cesium yttrium mercury selenide (CsYHgSe3) (space group Cmcm), (110) surface plane, 4.1 Å film by rev-vdW-DF2 (remark: doubtful: it includes the strain energy of another functional's geometry) → surface energy 0.55 J/m2
PdTe2, (10-10) film, about 10 Å thick, with S for the outermost Te by DFT-PBEsol → density of states within about 0.2 eV of the Fermi level 0.532 states/eV per atom
KCrP2S7 (space group C2) by DFT-PBE → lattice constant a 8.641 Å, lattice constant b 9.792 Å, lattice constant c 6.592 Å, β of the conventional cell 97.03 °; vs expt.: a = 8.515, b = 9.585, c = 6.305 Å (X-ray diffraction, on the paper's own axes)
scandium indium nitride (Sc2InN3) (space group I4/mmm), (110) surface plane, 9.2 Å film by DFT (LDA) (remark: doubtful: it includes the strain energy of another functional's geometry) → surface energy 1.38 J/m2
AuBr (space group P42/ncm), sheet, 4 layers by PBE0@PBE → calculated smallest direct gap 3.236 eV
Li4Co3OF8 (space group Cm) by HSE03 → calculated widest gap near the Fermi level 3.487 eV, calculated gap between filled and empty levels 3.487 eV, largest spin moment on one atom 2.662 μB
ferroelectric LiTaO3 (space group R3c), neutral Ta-on-Li antisite defect (Ta_Li), 40-atom cell by revPBE → net spin moment of the cell 2 μB, largest spin moment on one atom 0.709 μB
In4AlGaAs6 (space group C222) by PET-MAD-S 1.6 (machine-learned potential) → formation energy -0.41 eV/atom
CoAg (space group R-3m), (11-20) surface, 9.5 Å film by revPBE → density of states within about 0.2 eV of the Fermi level 1.075 states/eV per atom, spin polarisation near the Fermi level -71.22 %, largest spin moment on one atom 1.954 μB
ordered PbTe0.25S0.25Se0.5 (space group I4/mmm) by DFT-r2SCAN → volume 30.3 Å³/atom
intermetallic Ta2NbIr (space group Fm-3m), (110) surface plane, 9.0 Å film by WC (remark: doubtful: it includes the strain energy of another functional's geometry) → surface energy 2.74 J/m2
ordered Zr0.5Ti0.5S (space group P4mm) by DFT-PBEsol (remark: without LO-TO splitting) → highest zone-center phonon frequency 356 cm-1